We ran MACE-MPA-0 (machine-learned potential) on TiC [Fm-3m] (on the lattice of TiN) and found that its shear modulus (Hill average) is 239.4 GPa, its Young's modulus (Hill average) is 588.0 GPa, its elastic constant C11 is 784.3 GPa, its elastic constant C12 is 148.8 GPa, its elastic constant C44 is 197.8 GPa and its Poisson's ratio (Hill average) is 0.228. As measured, unstrained TiC (Fm-3m) has a shear modulus of 186 GPa (single crystal, 298 K), a C11 of 500 GPa, a C44 of 177 GPa (single crystal) and a Poisson's ratio of 0.19. As measured, unstrained TiC (NaCl structure, Fm-3m) has a C12 of 113 GPa. As measured, unstrained TiC (cubic, Fm-3m) has a Young's modulus of 460 GPa.